PBEsol predicts that zinc blende Al0.83Sc0.17N with Gd on 4.17% of the cation sites (stress-free, one quasi-random Al38Sc8Gd2N48 cell) (remark: not checked against measurements) has a lattice constant a of 4.492 Å.

RPBE predicts that B33 ZrNi (a < c < b) (remark: the lattice has imaginary phonons at 295 K in one or more functionals) has a lattice constant a of 3.324 Å, a lattice constant b of 10.067 Å and a lattice constant c of 4.110 Å. In the lab, ZrNi (Cmcm) shows a = 3.268, c = 4.101 Å (on the paper's own axes).

r2SCAN+rVV10 gives Lu-doped wurtzite AlN with Lu on 41.7% of cation sites (stress-free, Al$_{28}$Lu$_{20}$N$_{48}$ SQS supercell, one configuration) (remark: not checked against measurements) a lattice constant a of 3.367 Å and a lattice constant c of 5.138 Å.

LDA predicts that zinc blende GaN with B on 12.5% of the cation sites (stress-free, one quasi-random Ga42B6N48 cell) (remark: not checked against measurements) has a lattice constant a of 4.347 Å.